DFT results

HfRuMoN3 (I4mm), at 4 GPa
functional: PBEsol
volume per atom: 10.5 Å³/atom

SrMg2Al2 (Cm)
functional: revTPSS
remark: doubtful: it includes the strain energy of another functional's geometry
formation energy from the elements: -0.07 eV per atom

SnBiSbS4, isolated sheet
functional: HSE06@PBE
remark: doubtful
E_vac − E_VBM: 6.07 eV

carbon dioxide (C2/c)
functional: PBE
theoretical density: 3.051 g/cm³
average nearest-neighbour interatomic distance: 1.381 Å
lattice parameter a: 7.222 Å
b lattice parameter: 3.944 Å
cell parameter along the c axis: 7.330 Å
conventional unit cell angle β: 113.4 degrees
experiment: CO2 (solid, Pa-3): density = 1.594 g/cm³ (173 K)

Au3Pd (Pmmn), with the lattice vectors of Au3In
functional: LAK
average DOS within approximately ±0.2 eV of the Fermi level: 0.299 states/eV per atom

SrAgSF (P4/nmm)
functional: r2SCAN
theoretical smallest direct gap: 1.766 eV

CoFe (C2/m)
functional: PBE
remark: doubtful
net magnetization: 1.10 Bohr magnetons per atom
experiment: CoFe (Pm-3m): saturation moment per atom = 2.5 μB (0 K)

scandium tantalate (Cmc21), at 15 GPa
functional: PBEsol
remark: doubtful
directional harmonic mean hole mass ⟨1/mh*⟩⁻¹: 1.707 m_e

cubic strontium titanate (Pm-3m), [110] axis strained uniaxially by -1%
functional: PET-MAD-S 1.6 (machine-learned potential)
lowest ω_opt(Γ) (< 0 if imaginary): -82.95 cm⁻¹

cubic lithium niobate
functional: revPBE
lowest ω_opt(Γ) (< 0 if imaginary): -253.2 cm⁻¹

PtPdNi2Ge4 (Pm)
functional: rSCAN
average DOS within approximately ±0.2 eV of the Fermi level: 0.260 states/eV per atom

ZrMo3Fe3Ge6 (Cmm2)
functional: PET-OMat-S (machine-learned potential)
remark: not the ground state
formation energy from the elements: -0.19 eV per atom

V5B2Si T2 phase, [110] axis strained uniaxially by +3%
functional: r2SCAN
lattice parameter a: 5.827 Å
cell parameter along the c axis: 10.64 Å
theoretical density: 5.598 g/cm³
average nearest-neighbour interatomic distance: 2.187 Å
shortest V–neighbor distance in the first coordination shell: 2.233 Å
largest V–ligand distance in the first coordination shell: 2.661 Å
experiment: unstrained V5B2Si (I4/mcm): a = 5.81, c = 10.79 Å (diffraction)

EuPdSn (Pnma)
functional: PBE+U
highest spin moment of any atom: 6.740 μB

ordered FeS0.25Te0.75 (I4mm)
functional: PBE+D3(BJ)
net magnetization: 0.91 Bohr magnetons per atom

Al4P2AsSb (P-42m)
functional: LDA
volume per atom: 22.5 Å³/atom